With r2SCAN, we obtain for cerium hexaboride (Pm-3m) (remark: doubtful) a density of states within about 0.2 eV of the Fermi energy of 0.718 states/eV per atom and a spin polarization near EF of 77.03 %.
Calculations on VNiNa2F7 (Imma) with PBE+U yield an a of 7.337 Å, a length of lattice vector b of 10.44 Å and a lattice constant c of 7.565 Å.
With PBEsol, we obtain for Co2Fe (P-6m2) a volume of 10.3 A^3/atom.
With AM05, we obtain for elemental tantalum (Im-3m) (at p = 10 GPa) a volume of 16.8 A^3/atom. As measured, Ta (Im-3m) at ambient pressure has a volume of 18.06 Å³/atom (diffraction).
Calculations on Al2PAs (R3m) with LDA yield an orientationally averaged effective hole mass (harmonic average) of 0.264 m_e.
Calculations on ScLi6K (R-3m) with PET-OMat-S (machine-learned potential) yield a C44 of 7.04 GPa, a Voigt-Reuss-Hill Poisson ratio ν_VRH of 0.308, a polycrystalline longitudinal sound velocity of 4.061 km s⁻¹, a transverse acoustic velocity vT in polycrystalline form of 2.139 km s⁻¹ and a Debye temperature derived from elastic moduli of 235.4 K.
With PBEsol, we obtain for ZrHfC2O8 (I-4m2) a conduction-band effective mass of 1.68 m_e.
With SevenNet-l3i5 (machine-learned potential), we obtain for La4N2Te3 (Pnnm) a lowest zone-centre optic mode frequency (negative when imaginary) of 31.80 cm⁻¹.
With PBE, we obtain for BiNi2LaSi (I4mm) (lattice fixed to that of LaNi2SnSi) a density of states within about 0.2 eV of the Fermi energy of 0.540 states/eV per atom.
With r2SCAN, we obtain for Co2Fe3 (I4/mmm) a magnetic moment of 2.41 Bohr magnetons per atom.
With HSE06+D3(BJ), we obtain for a sheet of InGaSb2Te6 (remark: doubtful: the step to a band edge, which was taken from another method's bands, may not hold here) an IP of 4.86 eV.
Calculations on ordered Sn0.5Ge0.5 (P3m1) with LDA (remark: doubtful: it includes the strain energy of another functional's geometry) yield an E_f of 0.09 eV atom⁻¹.
Calculations on CaCo4O8 (R-3m) (+2% uniaxial strain along [0001]) with PBEsol yield a volume of 11.4 A^3/atom.
Calculations on SO3 (R-3c) with CHGNet 0.3.0 (machine-learned potential) yield a volume of 8.1 A^3/atom. In the lab, SO3 (Pna21) shows a volume of 14.49 Å³/atom (diffraction).
Calculations on Sn8Cu3Au5 (P2/m) (uniaxially strained by +2% along [001]) with vdW-DF2 yield a volume of 26.3 A^3/atom.
Calculations on VNi2P2O9 (I4cm) with PBE+U yield a largest single-site spin moment (m_max) of 1.810 μB.